Calculated properties

When UNiGa (space group P-62m) is calculated with DFT (PBEsol), the density of states within about 0.2 eV of the Fermi level is 1.718 states/eV per atom, the spin polarisation near the Fermi level is 71.78 %, the shear modulus (Hill average) is 50.57 GPa, the Young's modulus (Hill average) is 135.2 GPa, the elastic constant C11 is 174.9 GPa and the elastic constant C12 is 96.74 GPa. We ran DFT (PBEsol) on PbGeAs2 (space group Fdd2) and found that its density of states within about 0.2 eV of the Fermi level is 0.370 states/eV per atom. When palladium monosilicide (space group Pm-3m) is calculated with rSCAN, the density of states within about 0.2 eV of the Fermi level is 0.333 states/eV per atom and the mean Fermi velocity is 9.525 10⁵ m/s. When LiCoN (space group Pmn21) (+3% biaxial strain in the (010) plane) is calculated with WC, the density of states within about 0.2 eV of the Fermi level is 0.553 states/eV per atom. We ran hybrid DFT (HSE06) on Ag6Cu2Zn (space group Fmmm) and found that its density of states within about 0.2 eV of the Fermi level is 0.243 states/eV per atom. We ran WC on Y2NiAl4Ge2 (space group I4/mmm) (remark: doubtful) and found that its density of states within about 0.2 eV of the Fermi level is 0.361 states/eV per atom. We ran AM05 on FeIr4Ni2Pd (space group Pm) and found that its density of states within about 0.2 eV of the Fermi level is 1.461 states/eV per atom, its spin polarisation near the Fermi level is -5.44 % and its largest spin moment on one atom is 2.595 μB. When V2IrNi2Si4 (space group P3m1) is calculated with vdW-DF-C09, the density of states within about 0.2 eV of the Fermi level is 0.534 states/eV per atom, the spin polarisation near the Fermi level is 39.87 % and the largest spin moment on one atom is 0.664 μB. When VPd6In (space group P4/mmm) is calculated with r2SCAN+rVV10, the density of states within about 0.2 eV of the Fermi level is 0.611 states/eV per atom, the spin polarisation near the Fermi level is 39.18 % and the largest spin moment on one atom is 1.459 μB. When Sr4Hg5La (space group P4/mmm) is calculated with SOGGA, the density of states within about 0.2 eV of the Fermi level is 0.676 states/eV per atom. When Fe2InN (space group P63/mmc) is calculated with DFT (PBEsol), the density of states within about 0.2 eV of the Fermi level is 0.451 states/eV per atom, the spin polarisation near the Fermi level is -14.09 %, the shear modulus (Hill average) is 82.25 GPa, the Young's modulus (Hill average) is 214.7 GPa, the elastic constant C11 is 325.3 GPa and the elastic constant C12 is 147.5 GPa. We ran DFT (PBEsol) on cobalt metagermanate (space group Cmcm) (at the lattice parameters of MnGeO3) and found that its density of states within about 0.2 eV of the Fermi level is 0.339 states/eV per atom, its spin polarisation near the Fermi level is -99.94 % and its largest spin moment on one atom is 2.542 μB. When unstrained CoGeO3 (C2/c) is measured, the ordered moment is 4.39 μB (single crystal, for Co, 3 K, single-crystal neutron diffraction).